| crystal | symmetry | system | theory | remark | theoretical smallest direct gap [eV] | experiment |
|---|---|---|---|---|---|---|
| Cd2SeTe | P3m1 | - | AM05 | - | 0.301 | - |
| trigonal Hf3S4Se2 | #164 | biaxial ε∥ = -1%, (0001) plane | DFT-HSE06 | doubtful: the step to a band edge, which was taken from another method's bands, may not hold here | 1.681 | - |
| hexagonal mercury oxide | - | biaxial ε∥ = -0.75%, (0001) plane | GW (G0W0 from PBE) | - | 2.164 | - |
| orthorhombic Ag2Na3F5 | #71 | uniaxially strained by +2% along [001] | DFT-PBE | - | 1.448 | - |
| cubic Ga3AlP4 | #215 | - | PBE+D3(BJ) | - | 1.714 | - |
| rhombohedral InSbSe2Te | #160 | - | HSE06@PBE | - | 1.181 | - |
| hexagonal cadmium(II) chloride | #186 | keeping the CdBr2 lattice | DFT-HSE06 | - | 4.918 | unstrained CdCl2 (R-3m): band gap = 6.4 eV (single crystal, near-normal-incidence reflectance) |
| 2H-SnS2 | P-3m1 | -3% uniaxial strain along [11-20], other dimensions held | DFT (LDA) | - | 1.700 | unstrained SnS2 (CdI2 type, P-3m1): smallest direct gap = 2.88 eV (single crystal, forbidden direct transitions, optical absorption) |
| Pb4S2SeTe | R3m | - | DFT-PBE | - | 0.582 | - |
| cubic stannic oxide | #227 | - | B3LYP | - | 3.167 | SnO2 (rutile, P42/mnm): band gap = 3.5 eV |
| hexagonal octalithium silicate | #185 | - | DFT-PBEsol | - | 4.571 | - |
| hexagonal Ta2Ba4O9 | #176 | +2.4% biaxial strain parallel to (0001), zero out-of-plane strain | HSEsol | - | 5.545 | - |
| monoclinic Li4GeSiTe6 | #8 | - | HSEsol | - | 1.698 | - |
| defect chalcopyrite cadmium aluminum sulfide | #82 | - | SCAN | - | 3.453 | optical gap = 3.94 eV (assuming a direct transition, at 85 K, from optical transmittance and reflectance, on a single crystal) |
| CsKBr2 | P-3m1 | +0.75% biaxial strain in the (0001) plane | HSE06+D3(BJ) | - | 5.548 | - |
| rhombohedral ZrMg2GeO6 | #146 | - | AM05 | - | 4.031 | - |
| gold monobromide | - | two-dimensional structure, uniaxial strain of +6% in the sheet plane, transverse to the shortest primitive vector | WC | - | 1.981 | - |
| SiGe7 | P-43m | - | DFT-HSE06 | - | 0.853 | - |
| cubic GaCsO2 | #227 | at 5 GPa | DFT (LDA) | - | 3.208 | - |
| tetragonal AlScLa2O6 | #123 | keeping the La2FeAlO6 lattice | DFT-PBE | - | 2.890 | - |
| CdF2 | - | sheet, +1% biaxial strain in its plane | DFT-HSE06 | - | 5.884 | - |
| monoclinic In2Sc2BN5 | #8 | - | HSEsol | - | 1.823 | - |
| monoclinic AlIn4PAs4 | #8 | - | DFT-r2SCAN | - | 0.629 | - |
| trigonal Bi2SnSb2Te7 | #164 | at 1.5 GPa | HSE06@PBE | doubtful: the step to a band edge, which was taken from another method's bands, may not hold here | 0.223 | - |